Computed values

SnSiGe2 [Pm], Sb_Ge center (site 4 of 6), x_Sb = 16.7% by r²SCAN → a 7.298 angstrom, b lattice parameter 4.175 angstrom, length of lattice vector c 10.27 angstrom, mean dopant-site bond length (CN = 4) 2.798 angstrom, ΔV_atom/V_atom 4.619 %
HfSSe [P3m1] by PBE+D3(BJ) → a 3.657 angstrom, length of lattice vector c 17.76 angstrom, density ρ 7.010 g/cc, average nearest-neighbor distance ⟨dNN⟩ 2.579 angstrom, average interlayer distance d 5.921 angstrom
NiAl [P4/mmm], under -1% of biaxial strain in the (001) plane by PBE → a 2.864 angstrom, length of lattice vector c 2.934 angstrom
Hf2Si3C5 [P3m1], B_C center (site 5 of 5), sublattice concentration 1/15 by PBEsol → a 3.280 angstrom, length of lattice vector c 13.60 angstrom, mean dopant-site bond length (CN = 4) 2.042 angstrom, ΔV_atom/V_atom 1.403 %
HfNbN2 [P3m1] by PBEsol → a 3.024 angstrom, length of lattice vector c 5.493 angstrom
LuB6 [Pm-3m] by r²SCAN → a 4.069 angstrom, density ρ 5.912 g/cc, average nearest-neighbor distance ⟨dNN⟩ 1.810 angstrom, average bond length from Lu to its 24 closest atoms 2.988 angstrom [measured: a = 4.11 Å (cubic, CsCl type), density = 5.701 g/cm³ (X-ray density)]
LiAg3Cl4 [P-43m] by PBE → a 5.915 angstrom
MgLa2TiO6 [P2_1/c] by PBEsol → a 5.529 angstrom, b lattice parameter 5.578 angstrom, length of lattice vector c 9.574 angstrom, density ρ 6.136 g/cc, average nearest-neighbor distance ⟨dNN⟩ 2.053 angstrom, β (conventional cell) 125.2 ° [measured: a = 5.564 Å (powder XRD, on the paper's own axes)]
Sn2Si3CGe4 [Imm2] by r²SCAN → a 3.878 angstrom, b lattice parameter 3.935 angstrom, length of lattice vector c 27.98 angstrom
SnGeC2, sheet by PBEsol → a 3.383 angstrom, b lattice parameter 5.906 angstrom, separation of the outermost nuclei along the surface normal 0.000 angstrom
PbGeO4 [Cmmm] by PBE → a 6.703 angstrom, b lattice parameter 6.848 angstrom, length of lattice vector c 3.172 angstrom, density ρ 7.841 g/cc, average nearest-neighbor distance ⟨dNN⟩ 1.971 angstrom, minimum interatomic distance 1.897 angstrom
Nb16As11P4Se [C2] by PBE → a 10.91 angstrom, b lattice parameter 11.68 angstrom, length of lattice vector c 9.734 angstrom
alpha-Cs3Sb2Cl9 [P321], Pb substituting for Sb, 1 in 4 by PBEsol → a 7.529 angstrom, length of lattice vector c 9.224 angstrom, mean dopant-site bond length (CN = 6) 2.751 angstrom, ΔV_atom/V_atom 0.153 %
zinc-blende HgTe by PBEsol → a 6.510 angstrom, density ρ 7.903 g/cc, average nearest-neighbor distance ⟨dNN⟩ 2.819 angstrom, minimum interatomic distance 2.819 angstrom [measured: a = 6.453 Å (zincblende, 300 K), density = 8120 kg/m³ (cubic)]
Ga2NAs [R3m] by PBEsol → a 3.576 angstrom, length of lattice vector c 18.06 angstrom, density ρ 5.687 g/cc, average nearest-neighbor distance ⟨dNN⟩ 2.090 angstrom, minimum interatomic distance 1.945 angstrom
beta-SrSi2 [I41/amd], La substituting for Sr, 1 in 10 by r²SCAN → a 4.450 angstrom, length of lattice vector c 13.76 angstrom, mean dopant-site bond length (CN = 12) 3.278 angstrom, ΔV_atom/V_atom -0.364 %
In6P5Sb [Pm], Zn_In center (site 6 of 6), sublattice concentration 1/12 by PBE → a 7.413 angstrom, b lattice parameter 4.197 angstrom, length of lattice vector c 10.52 angstrom, mean dopant-site bond length (CN = 4) 2.442 angstrom, ΔV_atom/V_atom -2.550 %
Cu3TaSe3S [R3m] by PBEsol → a 7.806 angstrom, length of lattice vector c 9.811 angstrom
NbW3S4Se4 [R3m] by PBE+D3(BJ) → a 6.532 angstrom, length of lattice vector c 18.10 angstrom, density ρ 8.108 g/cc, average nearest-neighbor distance ⟨dNN⟩ 2.454 angstrom, average interlayer distance d 6.033 angstrom
Ga3Al2As4Sb [Cm], P_As center (site 2 of 4), sublattice concentration 1/12 by PBEsol → a 7.050 angstrom, b lattice parameter 4.069 angstrom, length of lattice vector c 16.82 angstrom, mean dopant-site bond length (CN = 4) 2.402 angstrom, ΔV_atom/V_atom -0.794 %
anticotunnite Na2S by PBE → a 7.163 angstrom, b lattice parameter 4.328 angstrom, length of lattice vector c 8.401 angstrom, density ρ 1.990 g/cc, average nearest-neighbor distance ⟨dNN⟩ 2.793 angstrom, minimum interatomic distance 2.755 angstrom [measured: Na2S (fluorite, Fm-3m): density = 1.86 g/cm³ (pycnometric)]
Li3SbS3 [R-3], Zn substituting for Sb, 1 in 4 by PBEsol → a 6.931 angstrom, length of lattice vector c 18.76 angstrom, mean dopant-site bond length (CN = 3) 2.521 angstrom, ΔV_atom/V_atom -4.869 %
C15 KBi2, Ag_Bi center, sublattice concentration 1/16 by r²SCAN → a 9.423 angstrom, mean dopant-site bond length (CN = 6) 3.182 angstrom, ΔV_atom/V_atom -2.249 %
Ge3Si3N8 [R3] by r²SCAN → a 9.366 angstrom, length of lattice vector c 5.750 angstrom
TiS2, sheet by LDA → a 3.316 angstrom, separation of the outermost nuclei along the surface normal 2.845 angstrom
Li2RhPtGa4 [R-3m] by PBE → a 4.334 angstrom, length of lattice vector c 21.31 angstrom
CoNi2Si6 [P-3m1] by PBEsol → a 3.766 angstrom, length of lattice vector c 9.322 angstrom
Mg2ScGa3O8 [Cm] by PBE → a 17.05 angstrom, b lattice parameter 3.285 angstrom, length of lattice vector c 5.700 angstrom
SrTiO3 [P4/mmm], F_O center (site 2 of 2), doped at 1 in 18, biaxially strained by +1.5% in the (001) plane by PBEsol → a 3.954 angstrom, length of lattice vector c 3.886 angstrom, mean dopant-site bond length (CN = 2) 2.083 angstrom, ΔV_atom/V_atom 0.796 %
InGaAlP3 [P3m1], Ge_In center, sublattice concentration 1/4 by PBE → a 3.989 angstrom, length of lattice vector c 9.737 angstrom, mean dopant-site bond length (CN = 4) 2.409 angstrom, ΔV_atom/V_atom -1.229 %
Mg3Al4 [C2/m], Zn_Al center (next to 6 Al and 6 Mg), x_Zn = 8.33% by LDA (remark: doubtful: the cells may differ in a second way, such as a distortion that only some of them made, so their differences needn't come from the stated change) → a 10.38 angstrom, b lattice parameter 3.030 angstrom, length of lattice vector c 8.152 angstrom, mean dopant-site bond length (CN = 12) 2.929 angstrom, ΔV_atom/V_atom 0.930 %
HfZrTi4N6 [C2/m] by r²SCAN → a 15.93 angstrom, b lattice parameter 3.080 angstrom, length of lattice vector c 5.342 angstrom